Q: What does DFT (r2SCAN) give for InGa₆P₄As₃ in R3m?
A: The effective mass of electrons is 0.12 mₑ.

Task: estimate the DFT (r2SCAN) result for LuCu₂Si in Cmcm (in the YCu₂Si lattice).
Answer: electronic DOS in a window of about ±0.2 eV centered on the Fermi energy 0.375 states/eV per atom

Task: estimate the MACE-MPA-0 (machine-learned potential) result for Ta5Nb5Mn2 in Pmm2 (Pmm2 order with 52% unlike pairs).
Answer: lowest zone-center optical phonon frequency (negative if imaginary) 52.08 1/cm

Task: estimate the hybrid DFT (HSE06) result for Pd₂Pt₆Ga in Imm2.
Answer: electronic DOS in a window of about ±0.2 eV centered on the Fermi energy 0.783 states/eV per atom

Task: estimate the PET-OMat-S (machine-learned potential) result for Zr₄TaN₄ in I4/m.
Answer: Hill-averaged shear modulus G_H 117.2 GPa, Young's modulus E in the Hill approximation 298.2 GPa, C11 399.8 GPa, C12 151.3 GPa, C13 116.9 GPa and C33 391.8 GPa

Task: estimate the DFT (PBEsol) result for Pb₂AlNbO₆ in Fm-3m (in the Ba₂AlNbO₆ lattice).
Answer: effective mass of electrons 0.57 mₑ

Q: What does SCAN give for CaPt₂GaSi in P4/nmm?
A: The cell volume per atom is 17.5 Å3/atom.

Task: estimate the DFT-LDA result for C₁₃H₁₀N₄O₅ in C2 (remark: doubtful: it includes the strain energy of another functional's geometry).
Answer: ΔE_f -0.24 eV per atom

Task: estimate the PET-OMat-S (machine-learned potential) result for ordered Hg₀.₂₅Zn₀.₇₅Se in P-4m2.
Answer: cell volume per atom 25.3 Å3/atom

Task: estimate the HSE06+D3 result for C10H8I2N2Pt in C2/c (at 2 GPa) (remark: doubtful).
Answer: effective mass of electrons 2.24 mₑ

Task: estimate the MACE-MPA-0 (machine-learned potential) result for Rh₃Co₂ in R-3m.
Answer: C44 107.4 GPa, polycrystalline Poisson's ratio ν (Hill average) 0.282, polycrystalline longitudinal sound velocity 6.174 km/s, isotropic aggregate V_S 3.399 km/s and Θ_D (elastic) 477.5 K

Q: What does DFT (PBEsol) give for Ga in R-3m (-0.75% (0001) biaxial strain)?
A: The cell volume per atom is 21.7 Å3/atom.
In the lab, unstrained Ga (Cmcm) shows a volume of 18.63 Å³/atom (220 K, diffraction).